First-principles data

| Compound | Symmetry | Case | experimental value | Method | Remark | Result |
|---|---|---|---|---|---|---|
| Rb₂PdF₃Cl | No. 38 | - | - | DFT-PBEsol | - | energy of formation -1.98 eV per atom |
| ilmenite cadmium metastannate | No. 148 | Ge incorporated on the O sublattice (Ge_O), on 1 of 24 sublattice sites | undoped CdSnO3 (ilmenite, R-3): band gap = 3.07 eV | DFT-r2SCAN | - | computed widest gap near the Fermi level 1.518 eV; computed gap between filled and empty levels 0.071 eV |
| Au | Fm-3m | Si substituting for Au, 1 in 27 | - | DFT (LDA) | - | density of states within about 0.4 eV of the Fermi level 0.330 states/eV per atom |
| Cr₅Te₄Se₄ | No. 12 | Br incorporated on the Te sublattice (Br_Te), on 1 of 8 sublattice sites | - | mBEEF | - | density of states within about 0.4 eV of the Fermi level 0.233 states/eV per atom; spin polarisation near the Fermi level 65.52 %; net spin moment of the cell 29.25 μB; largest spin moment on one atom 3.300 μB |
| MgZr₄Rh₅ | No. 123 | - | - | SevenNet-0 (machine-learned potential) | doubtful: it relaxed to a cell whose proportions differ from the given one's by over 8%; without LO-TO splitting | top optical phonon 264 cm⁻¹ |
| AuGaSe₂ | No. 33 | (010)-oriented surface, 12.8 Å thin film | - | DFT-HSE06 | - | electron affinity 3.64 eV |
| Mg₄Hg₄SeSTe₆ | No. 8 | - | - | PET-OMat-S (machine-learned potential) | - | shear modulus (Hill average) 12.75 GPa; Young's modulus (Hill average) 34.18 GPa; highest zone-centre vibration of the computed cell 326.4 cm⁻¹; energy of mixing from Mg2Hg2STe3 and Mg2Hg2SeTe3 in the P3m1 structure -0.242 meV/atom; Poisson's ratio (Hill average) 0.341; longitudinal speed of sound in a polycrystal 3.099 km/s |
| ScIn2AlN4 | I-4 | - | - | MS0 | doubtful | hole mass (harmonic mean over directions) 3.754 m_e |
| Sc₃TiNi₂Pd₂ | No. 22 | - | - | DFT-PBEsol | - | volume 16.0 Å³ per atom |
| MnPd₂In | No. 225 | - | a = 6.373 Å (polycrystal, X-ray diffraction) | DFT-r2SCAN | - | lattice constant a 6.376 Å |
| IrRh₄Al₅ | No. 123 | (110)-oriented surface, 8.4 Å thin film | - | DFT-PBEsol | - | work function 4.99 eV |
| half-Heusler ZrPdGe | No. 216 | (110)-oriented surface, 8.6 Å thin film | - | DFT-r2SCAN | - | ionization potential 3.88 eV |